## (100) ordered Ba$_{0.5}$Sr$_{0.5}$TiO$_3$ surface [Fm$\bar{3}$m, #225]
r²SCAN results
remark: from the mean of two faces 3.5 eV apart; the crystal distorts in a learned potential
semilocal ionization energy: 5.09 eV
electron affinity E$_{ea}$ calculated with a semilocal XC functional: 2.89 eV

## Zn2PN3 [Cmc21], (310) surface, atoms: as cut
r²SCAN+rVV10 results
semilocal ionization energy: 6.22 eV
electron affinity E$_{ea}$ calculated with a semilocal XC functional: 3.09 eV

## Cs2NaAsBr6 [Fm-3m], (111) surface, atoms: as cut, against: water
r²SCAN+rVV10 results
semilocal ionization energy: 4.73 eV
electron affinity E$_{ea}$ calculated with a semilocal XC functional: 2.01 eV
CBM energy above the H⁺/H₂ level at pH 7 (non-hybrid DFT): 2.01 eV
semilocal DFT driving force for water oxidation at pH 7: -0.53 eV
limiting driving force for water splitting at pH 7 (semilocal DFT): -0.53 eV

## (100) O2 Te1 Y2 surface [I4/mmm, #139]
r²SCAN+rVV10 results
semilocal ionization energy: 4.01 eV
electron affinity E$_{ea}$ calculated with a semilocal XC functional: 2.58 eV

## (001) In1 S3 Sc1 surface [I4$_1$/amd, #141], atoms: as cut
r²SCAN+rVV10 results
semilocal ionization energy: 5.69 eV
electron affinity E$_{ea}$ calculated with a semilocal XC functional: 3.82 eV

## (010) Al2 Be1 N4 Si1 surface [Pc, #7]
r²SCAN results
semilocal ionization energy: 6.22 eV
electron affinity E$_{ea}$ calculated with a semilocal XC functional: 0.47 eV

## (100) Ge1 O4 Th1 surface [I4$_1$/amd, #141], atoms: as cut, against: GaAs
r²SCAN results
semilocal ionization energy: 7.90 eV
electron affinity E$_{ea}$ calculated with a semilocal XC functional: 3.17 eV

## (10$\bar{1}$0) As1 Ni1 O3 surface [P$\bar{3}$1m, #162]
r²SCAN+U+rVV10 results
semilocal ionization energy: 6.42 eV
electron affinity E$_{ea}$ calculated with a semilocal XC functional: 3.94 eV

## (001) Ca3 O7 Ti2 surface [I4/mmm, #139], atoms: as cut
r²SCAN+rVV10 results
remark: from the mean of two faces 2.6 eV apart
semilocal ionization energy: 4.67 eV
electron affinity E$_{ea}$ calculated with a semilocal XC functional: 2.37 eV

## (311) Mn2 O7 Y2 surface [Fd$\bar{3}$m, #227], against: InP
r²SCAN results
remark: from the mean of two unlike faces
semilocal ionization energy: 5.98 eV
electron affinity E$_{ea}$ calculated with a semilocal XC functional: 4.17 eV
ΔE$_c$ relative to InP without a hybrid functional: 0.17 eV
VBO for holes coming from InP (non-hybrid DFT): 0.61 eV
limiting barrier height for carriers from InP without a hybrid functional: 0.17 eV

## (100) As2 Ba2 Cd1 surface [Cmc2$_1$, #36], atoms: as cut
r²SCAN+rVV10 results
semilocal ionization energy: 3.70 eV
electron affinity E$_{ea}$ calculated with a semilocal XC functional: 2.83 eV

## Ni2GeO4 [Fd-3m], (100) surface, atoms: as cut
r²SCAN+U+rVV10 results
semilocal ionization energy: 6.86 eV
electron affinity E$_{ea}$ calculated with a semilocal XC functional: 4.05 eV

## Mg4TiN4 [Cmcm], (100) surface
r²SCAN results
semilocal ionization energy: 4.49 eV
electron affinity E$_{ea}$ calculated with a semilocal XC functional: 1.95 eV

## (0001) Cd3 Li2 O4 surface [R$\bar{3}$m, #166], against: water
r²SCAN results
semilocal ionization energy: 3.87 eV
electron affinity E$_{ea}$ calculated with a semilocal XC functional: 2.76 eV

## (100) cubic PbHfO$_3$ surface [Pm$\bar{3}$m, #221]
r²SCAN results
semilocal ionization energy: 5.52 eV
electron affinity E$_{ea}$ calculated with a semilocal XC functional: 2.60 eV

## (110) Ca3 O12 Ra1 Ti4 surface [I4mm, #107]
r²SCAN+rVV10 results
remark: from the mean of two unlike faces; the crystal distorts in a learned potential
semilocal ionization energy: 6.41 eV
electron affinity E$_{ea}$ calculated with a semilocal XC functional: 3.82 eV

## (010) Al1 Sb1 Te1 Zn1 surface [Pmm2, #25]
r²SCAN+rVV10 results
remark: from the mean of two faces 0.4 eV apart
semilocal ionization energy: 4.94 eV
electron affinity E$_{ea}$ calculated with a semilocal XC functional: 3.88 eV

## (01$\bar{1}$2) rhombohedral CdTiO$_3$ surface, against: CdTe
r²SCAN+rVV10 results
semilocal ionization energy: 6.70 eV
electron affinity E$_{ea}$ calculated with a semilocal XC functional: 3.22 eV

## (10$\bar{1}$2) As2 Mg1 O6 surface [P$\bar{3}$1m, #162]
r²SCAN+rVV10 results
semilocal ionization energy: 8.39 eV
electron affinity E$_{ea}$ calculated with a semilocal XC functional: 4.32 eV

## (100) O5 P1 Sb1 surface [C2/c, #15]
r²SCAN+rVV10 results
semilocal ionization energy: 9.52 eV
electron affinity E$_{ea}$ calculated with a semilocal XC functional: 5.78 eV

## Pr2PdO4 [Cmce], (111) surface
r²SCAN results
remark: about 0.7 eV more on a face of like energy; 4f levels left out
semilocal ionization energy: 4.48 eV
electron affinity E$_{ea}$ calculated with a semilocal XC functional: 4.13 eV

## (010) Cu2 Hg1 S3 Se1 Si1 surface [Pmn2$_1$, #31], against: water
r²SCAN+rVV10 results
semilocal ionization energy: 5.15 eV
electron affinity E$_{ea}$ calculated with a semilocal XC functional: 4.49 eV

## (010) Ca1 O4 Y2 surface [Pnma, #62], against: GaN
r²SCAN results
semilocal ionization energy: 4.56 eV
electron affinity E$_{ea}$ calculated with a semilocal XC functional: 0.30 eV

## (100) γ-Mg$_2$GeO$_4$ surface, atoms: as cut
r²SCAN+rVV10 results
semilocal ionization energy: 7.52 eV
electron affinity E$_{ea}$ calculated with a semilocal XC functional: 3.39 eV

## (110) 3C-GaP surface
r²SCAN+D3 results
semilocal ionization energy: 5.50 eV
electron affinity E$_{ea}$ calculated with a semilocal XC functional: 3.68 eV
experiment: ionisation energy 5.95 eV ((110) face), electron affinity 3.74 eV ((110) face, photoemission ionisation energy less the band gap)

## (010) Al1 Cd1 Sb1 Te1 surface [Pmn2$_1$, #31]
r²SCAN+rVV10 results
semilocal ionization energy: 4.96 eV
electron affinity E$_{ea}$ calculated with a semilocal XC functional: 3.22 eV

## (001) B2 C2 Mg1 surface [Pnnm, #58]
r²SCAN+rVV10 results
semilocal ionization energy: 4.63 eV
electron affinity E$_{ea}$ calculated with a semilocal XC functional: 3.13 eV

## (11$\bar{2}$0) NASICON-type CaZr$_4$(PO$_4$)$_6$ surface
r²SCAN+rVV10 results
semilocal ionization energy: 9.96 eV
electron affinity E$_{ea}$ calculated with a semilocal XC functional: 4.87 eV

## Ag2ZnSnS4 [I-42m], (102) surface, against: GaAs
r²SCAN+rVV10 results
semilocal ionization energy: 5.89 eV
electron affinity E$_{ea}$ calculated with a semilocal XC functional: 5.24 eV

## (10$\bar{1}$) F5 Li2 Nb1 O1 surface [Cm, #8], against: InP
r²SCAN+rVV10 results
semilocal ionization energy: 9.40 eV
electron affinity E$_{ea}$ calculated with a semilocal XC functional: 4.63 eV

## perite (PbBiO$_2$Cl), (010) face
r²SCAN results
semilocal ionization energy: 6.72 eV
electron affinity E$_{ea}$ calculated with a semilocal XC functional: 4.16 eV

## (110) ordered Cd$_{0.25}$Zn$_{0.75}$Se surface [I$\bar{4}$2m, #121]
r²SCAN+rVV10 results
semilocal ionization energy: 5.95 eV
electron affinity E$_{ea}$ calculated with a semilocal XC functional: 4.37 eV